1. TaAl₄ (C2/m): EAM (force field) (remark: doubtful: it relaxed to a cell whose proportions differ from the given one's by over 8%) frequency of the highest optical mode at Γ in the computed cell 294.9 1/cm
2. GaAl₂P₃ (112̄0) (P3m1), 7.7-Å-thick slab: HSE06@PBE EA 4.1 eV
3. BiSb3Te6 (Pm), sheet, 2 layers: PBE+D3(BJ) mean NN distance 3.026 Å, thickness d from the bottommost to the topmost atom 17.49 Å, mean interlayer d-spacing 10.05 Å
4. alpha-VSO₅, neutral Hᵢ defect, supercell size: 28 atoms, reference: pure elements: DFT-r2SCAN formation energy E_f -0.4 eV
5. MgZnO₂ (P3m1): rigid-ion Morse (force field) cell volume per atom 12 Å^3/atom
6. MgCdO₂ (P4/mmm): PET-MAD-S 1.6 (machine-learned potential) Θ_D (elastic) 513.2 K
7. IrCu (P6̄m2): DFT-PBE density of states within about 0.2 eV of the Fermi energy 1.164 states/eV per atom, Fermi velocity averaged over the Fermi surface 3.019 10⁵ m/s
8. PdAuAg₆ (P4/mmm), neutral Ag_Au defect, supercell size: 32 atoms, reference: pure elements: DFT-r2SCAN formation energy E_f 0.2 eV
9. wurtzite MgO (P63mc), (10-10) surface, 8.6 Å film: DFT-PBEsol mean NN distance 1.921 Å, film thickness (nucleus to nucleus) 6.531 Å, shortest interatomic distance 1.886 Å
10. L10 PdPt (P4/mmm), neutral Pt_Pd defect, 32 atoms per supercell: DFT-r2SCAN average outward displacement of the defect's nearest neighbors 0.002 Å, displacement d_max of the most displaced host atom 0.011 Å
11. C14 Laves phase TaCo₂: revPBE density of states within about 0.4 eV of the Fermi energy 1.398 states/eV per atom
12. fcc Ir: MACE-MPA-0 (machine-learned potential) cell volume per atom 14 Å^3/atom [measured: volume 14.15 Å³/atom (diffraction)]
13. ScGaAl₂O₆ (R3): DFT-r2SCAN theoretical largest gap near E_F 4.891 eV, theoretical energy of the lowest unoccupied state relative to the highest occupied state 4.891 eV
14. Sc₂GaN₃ (Immm), neutral V_N defect (site 2 of 2), supercell size: 30 atoms, reference: pure elements: PET-OMAD-S (machine-learned potential) formation energy E_f 2.9 eV
15. Cd₃SeTe₂ (P3m1), I_Se defect (site 1 of 2), 1 in every 6 substituted: DFT-PBE (remark: doubtful: it includes the strain energy of another functional's geometry) substitution energy 0.5 eV
16. CuAu-ordered AlGaAs₂ (P4̄m2): DFT-PBE (remark: doubtful: it includes the strain energy of another functional's geometry) mixing energy relative to GaAs and AlAs in the F4̄3m structure 3.115 meV/atom
17. HfTiSi4 (Amm2), neutral Ti-on-Si antisite (site 3 of 4), 30-atom cell: DFT-PBEsol average outward displacement of the defect's nearest neighbors 0.044 Å, displacement d_max of the most displaced host atom 0.099 Å
18. Cd3HgTe4 (Cm), (010) surface, 6.9 Å film: DFT-PBEsol ionization energy 5.4 eV
19. Nb₂AsP (Imm2): SevenNet-0 (machine-learned potential) cell volume per atom 17 Å^3/atom
20. CdSnTe₃ (112̄0) (R3m), 8.7-Å-thick slab: PBE+D3(BJ) EA 4.0 eV
21. Li₂Bi₂Se₃S (100) (Imm2), 11.2-Å-thick slab: PBE0@PBE EA 3.5 eV
22. tetragonal ZnF₂ (001), 7.9-Å-thick slab: DFT-PBE EA 4.2 eV
23. Ge₂SiN₄ (R3m): DFT-PBEsol theoretical largest gap near E_F 1.899 eV, theoretical energy of the lowest unoccupied state relative to the highest occupied state 1.899 eV
24. NaCrSe₂ (112̄0) (R3̄m), 7.4-Å-thick slab: DFT-HSE06 magnetization M 0.8 Bohr magnetons per atom